GdCuSn (space group P6₃mc) by PET-OMat-S (machine-learned potential) -> volume 22 Å3/atom
HfNbN₂ (space group C2/m), C2/m-ordered by PET-OMAD-S (machine-learned potential) -> volume 11 Å3/atom
ordered In₀.₅Ga₀.₅N (space group P3m1), uniaxial strain ∥ [112̄0]: -0.5% by MACE-MPA-0 (machine-learned potential) -> volume 14 Å3/atom
HfZrGe2O8 (space group I-4) by revTPSS -> volume 11 Å3/atom
diamond-cubic Ge (space group Fd-3m) by LDA -> volume 22 Å3/atom; vs lab value: volume 22.64 Å³/atom (298 K, diffraction)
CaAgAs (space group P6̄2m), +1.6% (0001) biaxial strain by r2SCAN -> volume 22 Å3/atom; vs lab value: unstrained CaAgAs (P-62m): volume 21.32 Å³/atom (diffraction)
Y3ScCu4 (space group Im-3m) by PBE -> volume 20 Å3/atom
MgGeN2 (space group P3m1) by r2SCAN -> volume 12 Å3/atom
Sr2TiFeO6 (space group Fm-3m) by PET-OMat-S (machine-learned potential) -> volume 12 Å3/atom
tritantalum pentanitride (Ta₃N₅) (space group Imm2) by PBE -> volume 11 Å3/atom; vs lab value: Ta3N5 (Cmcm): volume 12.73 Å³/atom (diffraction)
ZnCuSn₂O₆ (space group Cm) by PBE -> volume 14 Å3/atom
rock-salt TaC (space group Fm-3m) by PET-MAD-S 1.6 (machine-learned potential) -> volume 11 Å3/atom; vs lab value: volume 11.04 Å³/atom (diffraction)
TlAlPAs (space group R3m) by LDA -> volume 24 Å3/atom
GeBiSbTe₄ (space group I4̄m2) by PBEsol -> volume 31 Å3/atom
SnMoTe₄ (space group P3m1) by rev-vdW-DF2 -> volume 28 Å3/atom
CoAg₂Al (space group P3m1), uniaxial strain ∥ [112̄0]: -0.75% by PET-OMat-S (machine-learned potential) -> volume 15 Å3/atom